Q: What does PBEsol give for Ca3V2O8 in C2/m?
A: The lowest q = 0 optical phonon frequency ν_opt (minus sign if imaginary) is -51.98 cm-1, the average high-frequency dielectric constant is 3.997 and the n_avg (long-wavelength limit, mean over directions) is 1.999.
As measured, Ca3V2O8 (R3c) has a refractive index of 1.89 (single crystal).

Task: estimate the MACE-MPA-0 (machine-learned potential) result for Na2ZnSnTe4 in I-4.
Answer: lowest q = 0 optical phonon frequency ν_opt (minus sign if imaginary) 34.33 cm-1

Q: What does PET-OMat-S (machine-learned potential) give for In4BAs4Sb in R3m (remark: without LO-TO splitting)?
A: The ω_max(Γ) is 570 cm-1.

Task: estimate the r2SCAN result for NiPdAg2O4 in P2/m (+2% biaxial strain in the (001) plane, other dimensions held).
Answer: lowest q = 0 optical phonon frequency ν_opt (minus sign if imaginary) 31.70 cm-1

Task: estimate the rigid-ion Morse (force field) result for Zn2SiO4 in Cmc21.
Answer: atomic volume 9.0 Å³ per atom
In the lab, Zn2SiO4 (R-3) shows a volume of 12.52 Å³/atom (diffraction).

Q: What does PBEsol give for Hf3Sn in Pm-3m?
A: The atomic volume is 20.9 Å³ per atom.

Task: estimate the PET-OMat-S (machine-learned potential) result for RhGaS in Pmn21.
Answer: G_Hill 48.29 GPa, polycrystalline Young's modulus (Hill) 126.4 GPa, Poisson's ratio νH in the Hill approximation 0.308, vL (polycrystal) 5.050 km/s, transverse acoustic velocity vT in polycrystalline form 2.658 km/s and Debye temperature from elastic wave velocities 347.0 K

Task: estimate the PBEsol result for Cd3ZnTe4 in I-42m.
Answer: lowest q = 0 optical phonon frequency ν_opt (minus sign if imaginary) 37.16 cm-1

Task: estimate the r2SCAN result for In6BiSbTe4 in C2/m.
Answer: electronic density of states near the Fermi level (within about 0.4 eV) 0.324 states/eV per atom

Q: What does PBEsol give for NbAuAl2 in P4/mmm (biaxial ε∥ = +2%, (100) plane)?
A: The electronic density of states near the Fermi level (within about 0.2 eV) is 0.357 states/eV per atom, the average vF is 4.733 10⁵ m/s, the E_strained − E_unstrained is 8.597 meV/atom and the mean in-plane normal stress in the tension-positive convention is 4.159 GPa.

Task: estimate the PBEsol result for MgLa2SiO6 in C2/m.
Answer: εs 24.7

Task: estimate the PET-OMat-S+D3(BJ) (machine-learned potential) result for Ba2LaRuO6 in R-3 (+2% axial strain along [0001] at fixed cross-section) (remark: not the ground state).
Answer: E_strained − E_unstrained 3.124 meV/atom and tension-positive uniaxial stress 3.064 GPa

Task: estimate the OFR2 result for Pt2CuAl in I4/mmm.
Answer: E_f -0.71 eV atom⁻¹

Task: estimate the r2SCAN result for Sn5Se4Te in R-3m (remark: without LO-TO splitting).
Answer: ω_max(Γ) 151 cm-1

Task: estimate the vdW-DF2 result for RbKPdCl4 in Pmmm.
Answer: electron effective mass m* 1.06 m0

Task: estimate the SCAN result for CaSn2S3 in P-3m1 (remark: doubtful: it includes the strain energy of another functional's geometry).
Answer: E_f -1.05 eV atom⁻¹

Task: estimate the r2SCAN result for VGa in Cmmm.
Answer: transverse acoustic velocity vT in polycrystalline form 3.187 km/s and Debye temperature from elastic wave velocities 442.7 K

Q: What does LAK give for BaAuInGe2 in I-4m2 (in the unit cell of BaAuAgGe2)?
A: The electronic density of states near the Fermi level (within about 0.2 eV) is 0.235 states/eV per atom.

Q: What does r2SCAN+SOC give for Ti5In in P4/mmm?
A: The atomic volume is 17.9 Å³ per atom.

Task: estimate the r2SCAN result for NaLiZnPbSe4 in Pc.
Answer: density 4.615 g/cm^3, ⟨dNN⟩ 2.530 Å, a-axis length 6.926 Å, unit-cell parameter b 7.299 Å, cell parameter along the c axis 11.20 Å and lattice parameter β (conventional cell) 128.2 deg

Q: What does r2SCAN+D3(BJ) give for Y2SeO5 in Aem2?
A: The electron effective mass m* is 1.78 m0.

Q: What does PBEsol give for MgAl2Te4 in I-4?
A: The Debye temperature from elastic wave velocities is 195.5 K.

Q: What does r2SCAN give for Nb5Fe in P4/mmm (biaxial ε∥ = -0.8%, (001) plane)?
A: The electronic density of states near the Fermi level (within about 0.2 eV) is 0.984 states/eV per atom, the near-EF spin polarization is 9.86 %, the maximum spin magnetic moment on a single atom is 2.043 μ_B, the E_strained − E_unstrained is 1.750 meV/atom and the mean in-plane normal stress in the tension-positive convention is -2.015 GPa.

Task: estimate the r2SCAN0 result for MgCdTe2 in R3m (uniaxially strained by -1% along [0001]).
Answer: calculated band gap Eg 3.11 eV